Computed values

MnTe2 (space group Pa-3) / r2SCAN meta-GGA / D(E) averaged from about 0.4 eV below to about 0.4 eV above EF 0.241 states/eV per atom / spin polarization near EF -20.27 % / maximum local spin moment 4.418 μB [observed: ordered moment 4.28 μB (for Mn, at 4 K)]
hexagonal-diamond Ge (space group P63/mmc) / DFT (PBEsol) / GH 45.99 GPa / E_Hill 112.0 GPa / elastic stiffness coefficient c11 132.7 GPa / elastic stiffness coefficient c12 37.53 GPa / elastic stiffness coefficient c13 25.23 GPa / elastic stiffness coefficient c33 153.6 GPa [observed: Ge (Fd-3m): shear modulus 56.4 GPa (isotropic-solid value), Young's modulus 132 GPa]
KLiMoO4 (space group Cm) / DFT (PBE) (remark: doubtful) / hole effective mass mh* harmonically averaged over directions 5.046 m0
GeSb2Se4, ultrathin sheet / DFT (PBEsol) / mean distance to the closest neighbouring atom 2.756 Å / thickness t measured between outermost atomic centres 10.29 Å / lattice parameter along the a axis 3.944 Å / mean distance between the antimony site and the 6 closest atoms 2.869 Å
MgSnO2 (space group P4_2mc) / DFT (PBE) / ΔE relative to the Imma configuration 14.11 meV per atom
HgCdS2 (space group P4/mmm) / PET-OMAD-S (machine-learned potential) / formation energy -0.31 eV atom⁻¹
Ta3Ge2Si4 (space group C2), +2% uniaxial strain along [100], other dimensions held / DFT (PBE) / calculated band gap 0.00 eV
Bi2SeTe2, sheet / r2SCAN meta-GGA / CBM depth below vacuum 4.53 eV
Pb2BiNbO6 (space group Pmm2) / DFT (PBE) / formation energy -1.55 eV atom⁻¹
Ge4SSe2Te (space group Pm), +2% biaxial strain in the (001) plane, other dimensions held / rev-vdW-DF2 / hole effective mass mh* harmonically averaged over directions 0.477 m0 / strain energy 4.938 meV per atom / mean in-plane normal stress in the tension-positive convention 1.628 GPa
InGaSTe (space group Pmn2_1), +3% uniaxial strain along [100], other dimensions held / RPBE / hole effective mass mh* harmonically averaged over directions 0.466 m0
MnFePt2 (space group Pmmm), +0.8% uniaxial strain along [010] / DFT (PBE) / net magnetic moment μ 0.00 μB per atom
CrP (space group P6_3/mmc), started as NiAs type / r2SCAN meta-GGA / D(E) averaged from about 0.2 eV below to about 0.2 eV above EF 0.550 states/eV per atom / average electron speed at the Fermi level 3.752 10⁵ m/s / GH 154.1 GPa / E_Hill 369.5 GPa / ΔE (vs. Pnma phase) 22.17 meV per atom
PtNi3SiGe3 (space group Pm), -1.6% biaxial strain in the (001) plane / DFT (PBEsol) / V/N 13.4 A^3/atom
MgZn4S5 (space group R3m), +3% biaxial strain in the (0001) plane / PBE+D4 / hole effective mass mh* harmonically averaged over directions 0.465 m0
MoVS4 (space group P-6m2) / rev-vdW-DF2 / D(E) averaged from about 0.2 eV below to about 0.2 eV above EF 0.336 states/eV per atom / spin polarization near EF -36.43 % / maximum local spin moment 0.673 μB